Calculated properties

Mg₂SnO₄ (C2/m, no. 12), uniaxial [100] strain of -0.75% by LDA => calculated E_g 2.40 eV
TiVNbN₃ (P3m1, no. 156) by SCAN => average DOS within approximately ±0.2 eV of the Fermi level 0.541 states/eV per atom
CeSF (P4/nmm, no. 129) by PBEsol => lattice parameter a 3.881 Å, c-axis lattice parameter 6.896 Å, ρ_calc 6.112 g/cc, average distance from each atom to its closest neighbor 2.634 Å, smallest first-neighbour distance of sulfur 2.845 Å, longest S–X distance (X = first-shell neighbor) 3.417 Å [expt.: a = 3.993, c = 6.95 Å, density 5.62 g/cm³ (tetragonal PbFCl type, 298 K, directly measured, not X-ray)]
Mg₂ZnAs₂ (Ibam, no. 72), uniaxial [001] strain of +3% by r2SCAN => longest As–X distance (X = first-shell neighbor) 2.924 Å, average transverse strain -1.039 %